Calculations on Au₂BrI (#101) with LC-ωPBE yield a computed smallest direct gap of 7.072 eV. With DFT (PBEsol), we obtain for Zn₆S₂TeSe₃ (#1) ([001] axis strained uniaxially by -1.5%) an energy relative to the unstrained cell of 1.266 meV/atom and a uniaxial stress, positive in tension of -1.214 GPa. With DFT (PBEsol), we obtain for HfZr₂Co₆Sn₃ (#71) a longitudinal speed of sound in a polycrystal of 5.362 km/s, a transverse speed of sound in a polycrystal of 2.893 km/s and an elastic Debye temperature of 391.2 K. With HSE06+BSE, we obtain for LiGaS₂ (#122) a refractive index at 589 nm with excitons of 2.400. Calculations on BaYAgS₂Te (#63) with hybrid DFT (HSE06) yield a computed band gap of 1.6 eV. Calculations on Ta₂ZnC (#166) with DFT (PBEsol) yield a density of states within about 0.2 eV of the Fermi level of 0.312 states/eV per atom, a mean Fermi velocity of 3.635 10⁵ m/s, a shear modulus (Hill average) of 98.89 GPa, a Young's modulus (Hill average) of 254.1 GPa, an elastic constant C11 of 370.2 GPa and an elastic constant C12 of 138.4 GPa. With DFT (r2SCAN), we obtain for GeP₂ (#205) a density of 4.207 g/cm³, a mean distance to the nearest neighbour of 2.256 Å, a lattice constant a of 5.967 Å and a mean distance from the P site to its first shell of neighbours of 2.123 Å. With DFT (LDA), we obtain for Cu₃MoAs₂ (#115) an energy of formation of 0.0 eV/atom. Calculations on BaPdTe (P-6m2) with AM05+SOC yield an energy of formation of -1.2 eV/atom. Calculations on Nb₄C₃N (#42) with rev-vdW-DF2 yield a density of states within about 0.4 eV of the Fermi level of 0.654 states/eV per atom. Calculations on SrGeSe₂ (#8) with hybrid DFT (HSE06) yield a mean distance from the Ge site to its 6 nearest neighbours of 3.085 Å. Calculations on SiGe (P21) (-3% uniaxial strain along [100]) with DFT (PBEsol) yield a volume of 19 Å³/atom. With r²SCAN+D3(BJ), we obtain for orthorhombic ZnSiN₂ (#33) (-0.5% equibiaxial strain in (001)) a computed smallest direct gap of 4.249 eV. With DFT (PBEsol), we obtain for Heusler MnCo₂Ge ([111] axis strained uniaxially by +1.6%) a density of states within about 0.2 eV of the Fermi level of 0.320 states/eV per atom, a mean Fermi velocity of 5.060 10⁵ m/s, a spin polarisation near the Fermi level of 96.97 %, a largest spin moment on one atom of 2.995 μB, an energy relative to the unstrained cell of 3.044 meV/atom and a uniaxial stress, positive in tension of 5.260 GPa. Measurements on unstrained MnCo2Ge (Fm-3m) find an ordered moment of 3.25 μB (for Mn, XMCD). Calculations on AuSbO₂ (#11) with DFT (PBEsol) yield a mean electronic relative permittivity of 8.518 and a long-wavelength refractive index (mean over directions) of 2.918. Calculations on La₃CoSn (#221) with HISS+SOC yield a density of states within about 0.2 eV of the Fermi level of 0.573 states/eV per atom, a shear modulus (Hill average) of 27.42 GPa, a Young's modulus (Hill average) of 70.27 GPa, an elastic constant C11 of 76.53 GPa, an elastic constant C12 of 42.07 GPa and an elastic constant C44 of 37.43 GPa.